Within PET-MAD-S 1.6+D3(BJ) (machine-learned potential), Li₂SiO₃ (Cmc2₁) (uniaxial strain ε = +3.6% along [010]) is found to have a V/N of 9.7 Å³ per atom. Experiment gives unstrained Li2SiO3 (Cmc21) a volume of 9.83 Å³/atom (298 K, diffraction). the Ta-Mo-Fe compound TaMoFe₄ (P3̄m1) ((0001) plane strained biaxially by +2.4%) was studied in MACE-MPA-0 (machine-learned potential), where its V/N equals 13.1 Å³ per atom. Within HSE12s, ordered Ge₀.₅Si₃.₅C (Imm2) is found to have a V/N of 15.6 Å³ per atom. Within r2SCAN, Mg₂LaInSi (magnesium lanthanum indium silicide) (I4mm) is found to have a V/N of 23.9 Å³ per atom. the Hf-Fe-Co compound HfFeCo₄ (F4̄3m) was studied in PBEsol, where its V/N equals 12.1 Å³ per atom. Within HSE06, V6O (P-31m) is found to have a V/N of 12.2 Å³ per atom. Hg₂Cs₂Br₂I₃Cl (Pm) was studied in r2SCAN, where its V/N equals 45.4 Å³ per atom. Within MACE-MPA-0 (machine-learned potential), Ta5Mo (Cmmm) (at 8 GPa) is found to have a V/N of 17.2 Å³ per atom. V₂MoO₈ (vanadium molybdenum oxide) (Cmm2) was studied in r2SCAN, where its V/N equals 13.0 Å³ per atom. In experiments on it, the volume is 13.18 Å³/atom (diffraction). TiAgAl3 (P3m1) was studied in PBEsol, where its V/N equals 17.8 Å³ per atom. Mg₂LaBiO₆ (magnesium lanthanum bismuth oxide) (R3) was studied in HSE06, where its V/N equals 12.6 Å³ per atom. Within HSE06, BaZrSe3 (I4/mcm) is found to have a V/N of 28.2 Å³ per atom. Within MACE-MPA-0+D3(BJ) (machine-learned potential), GeH₃Cl (Cmc2₁) (at a pressure of 1 GPa) is found to have a V/N of 15.7 Å³ per atom. Within PET-OMAD-S (machine-learned potential), BaLa₂MgS₅ (barium lanthanum magnesium sulfide) (I4/mcm) is found to have a V/N of 24.1 Å³ per atom. ordered MnAl₁.₅Ga₁.₅ (Cmm2) was studied in PBEsol, where its V/N equals 13.7 Å³ per atom. Within r2SCAN, the Ta-Ni compound Ta₇Ni (I4/mmm) (at a pressure of 3 GPa) is found to have a V/N of 16.9 Å³ per atom. C2H5F6N2Bi (P21/c) was studied in PET-MAD-S 1.6+D3(BJ) (machine-learned potential), where its V/N equals 11.5 Å³ per atom. the Ti-Ru-Al compound TiRu₅Al₄ (P4/mmm) (at a pressure of 2.5 GPa) was studied in PBEsol, where its V/N equals 13.2 Å³ per atom. Within PBEsol, the Mn-Co compound MnCo₇ (Fm3̄m) ((110) plane strained biaxially by -1%) is found to have a V/N of 10.4 Å³ per atom. the W-Pt compound WPt₃ (Pm3̄n) was studied in PET-OMat-S (machine-learned potential), where its V/N equals 16.0 Å³ per atom. Within r2SCAN, the Pd-Ni-Sn compound PdNi₆Sn₄ (P3m1) is found to have a V/N of 15.0 Å³ per atom. C₅H₁₃Cl₃N₂Zn (P2₁) (at a pressure of 4 GPa) was studied in HSE06+D3, where its V/N equals 9.2 Å³ per atom. When C5H13Cl3N2Zn (P21) at ambient pressure is measured, the volume is 11.21 Å³/atom (293 K, diffraction). Within r²SCAN+D3(BJ), BiAs₅S₂Te₇ (Cm) is found to have a V/N of 27.7 Å³ per atom. Within rigid-ion Morse (force field), BaSrTi2O6 (P4/mmm) (+0.8% biaxial strain in the (001) plane) is found to have a V/N of 12.5 Å³ per atom.